DFT results

| crystal | space group | system | method | result | measured |
|---|---|---|---|---|---|
| Ni2HfTiO6 | R3, no. 146 | Cr at the Ni position (site 2 of 2), 1-in-8 replacement | PBE | lattice constant a 5.207 Å; lattice constant c 13.90 Å; mean distance from the doped site to its 6 nearest neighbours 2.025 Å; change in volume per atom 0.163 % | - |
| beta-iron monoboride | - | - | PBE | net magnetic moment 0.57 μB/atom | net moment = 0.55 μB/atom (from magnetic isotherms, on a polycrystal) |
| D019 trititanium aluminide(0001) | - | film thickness 4.6 Å | LDA | work function 4.40 eV | - |
| PbGeCSi(11-20) | R3m, no. 160 | film thickness 3.9 Å | PBE | surface energy 0.71 J/m2 | - |